{"formula": "Mg2SiO4", "sg": "Fd-3m", "case": "+5.4% shear strain between [001] and [110]", "experimental value": "unstrained Mg2SiO4 (spinel, Fd-3m): highest zone-centre phonon 837 cm⁻¹ (powder, micro-Raman)", "xc": "rigid-ion Morse (force field)", "remark": "without LO-TO splitting", "ω_max(Γ) [cm^-1]": 885}
{"formula": "HfSn3S7Se", "sg": "P3m1, #156", "xc": "PET-MAD-S 1.6+D3(BJ) (machine-learned potential)", "heat of formation [eV atom⁻¹]": -0.88}
{"formula": "AuAg3In4", "sg": "P3m1, #156", "case": "uniaxially strained by +1.6% along [0001]", "xc": "RPBE", "theoretical energy gap [eV]": 0.00}
{"formula": "HfTiZr2S8", "sg": "C222", "case": "+3% biaxial strain in the (100) plane, other dimensions held", "xc": "GGA-PBE", "avg. NN distance rNN [Å]": 2.502, "minimum distance from Hf to its nearest neighbors [Å]": 2.520, "longest Hf–neighbour distance in the first coordination sphere [Å]": 2.597}
{"formula": "La2Pd2ZnSn", "sg": "Pc", "xc": "r²SCAN", "D(E) averaged from about 0.4 eV below to about 0.4 eV above EF [states/eV per atom]": 0.615}
{"formula": "NbMo", "sg": "Cmmm, #65", "case": "-2% isotropic strain within the (001) plane", "xc": "DFT-LDA", "lattice parameter a [Å]": 3.113, "length of lattice vector b [Å]": 4.423, "lattice parameter c [Å]": 4.557, "mass density [g/cc]": 9.998, "avg. NN distance rNN [Å]": 2.704, "minimum distance from Nb to its nearest neighbors [Å]": 2.704}
{"formula": "MgAlCH", "sg": "P4/mmm, #123", "xc": "RPBE", "mean atomic volume [Å³ per atom]": 10.3}
{"formula": "CoIr2Si6", "sg": "I4/mmm, #139", "xc": "GGA-PBE", "mean atomic volume [Å³ per atom]": 14.7}
{"formula": "GaAlAsSb", "sg": "R3m, #160", "xc": "PET-OMat-S (machine-learned potential)", "mean atomic volume [Å³ per atom]": 27.1}
{"formula": "TaNbC2", "sg": "C2", "xc": "PET-OMAD-S (machine-learned potential)", "heat of formation [eV atom⁻¹]": -0.66}
{"formula": "L12 Ni3Mn", "sg": "Pm-3m", "case": "-0.5% biaxial strain in the (111) plane", "experimental value": "unstrained Ni3Mn (Pm-3m): volume 11.60 Å³/atom (diffraction)", "xc": "GGA-PBEsol", "mean atomic volume [Å³ per atom]": 10.7}
{"formula": "WMoN2", "sg": "P-3m1, #164", "case": "uniaxially strained by -1.5% along [1-100]", "xc": "PET-OMat-S (machine-learned potential)", "mean atomic volume [Å³ per atom]": 10.1}
{"formula": "grattarolaite (Fe3PO7)", "experimental value": "volume 11.54 Å³/atom (diffraction)", "xc": "GGA-PBEsol", "remark": "not the ground state", "mean atomic volume [Å³ per atom]": 11.7}
{"formula": "NaNiMn3O8", "sg": "Cm", "xc": "r²SCAN", "max. atomic spin moment ms [μB]": 3.000}
{"formula": "Co3Au3Sn2", "sg": "R-3m", "xc": "GGA-PBEsol", "heat of formation [eV atom⁻¹]": 0.13}
{"formula": "LiZn2Al2", "sg": "P4/nmm, #129", "xc": "GGA-PBEsol", "remark": "doubtful", "D(E) averaged from about 0.2 eV below to about 0.2 eV above EF [states/eV per atom]": 0.315}
{"formula": "Zr2InC MAX phase", "experimental value": "a = 3.349 Å (powder, X-ray diffraction), density 7.1 g/cm³", "xc": "r²SCAN", "lattice parameter a [Å]": 3.364, "lattice parameter c [Å]": 15.04, "mass density [g/cc]": 6.970, "avg. NN distance rNN [Å]": 2.523}
{"formula": "InGaAsSb", "sg": "R3m", "case": "on the lattice of InGaPSb", "xc": "r²SCAN", "D(E) averaged from about 0.2 eV below to about 0.2 eV above EF [states/eV per atom]": 0.077}
{"formula": "AlIn2GaO6", "sg": "R3", "xc": "GGA-PBE", "C13 [GPa]": 85.38, "C33 [GPa]": 231.7, "C44 [GPa]": 67.11, "Voigt-Reuss-Hill Poisson ratio ν_VRH": 0.291, "aggregate compressional wave velocity VP [km/s]": 6.482, "polycrystalline transverse sound velocity [km/s]": 3.516}
{"formula": "ZrS2", "sg": "I41/amd, #141", "xc": "r²SCAN", "remark": "doubtful: it includes the strain energy of another functional's geometry", "ΔE (vs. P42/nmc phase) [meV/atom]": -127.6}
{"formula": "KLuFe6O8", "sg": "R-3", "xc": "r²SCAN", "max. atomic spin moment ms [μB]": 3.620}
{"formula": "Sr2RuNbO6", "sg": "P4/mmm", "case": "+1% uniaxial strain along [110]", "xc": "GGA-PBE", "D(E) averaged from about 0.2 eV below to about 0.2 eV above EF [states/eV per atom]": 0.247, "max. atomic spin moment ms [μB]": 0.885, "total energy per atom referenced to zero strain [meV/atom]": 0.718, "σ_uniaxial (tensile > 0) [GPa]": 1.975}
{"formula": "HfZrTi2Si8", "sg": "C222", "xc": "PET-OMat-S (machine-learned potential)", "G_VRH [GPa]": 90.39, "Young's modulus E in the Hill approximation [GPa]": 219.7, "Voigt-Reuss-Hill Poisson ratio ν_VRH": 0.215, "aggregate compressional wave velocity VP [km/s]": 6.854, "polycrystalline transverse sound velocity [km/s]": 4.129, "ΘD (elastic) [K]": 546.4}
{"formula": "Al2PAs", "sg": "R3m, #160", "xc": "GGA-PBEsol", "lowest Γ-point phonon frequency excluding acoustic modes (imaginary reported as negative) [cm^-1]": 61.54, "average high-frequency dielectric constant": 8.867, "n_avg (long-wavelength limit, mean over directions)": 2.978, "signed birefringence (nε − nω)": 0.000}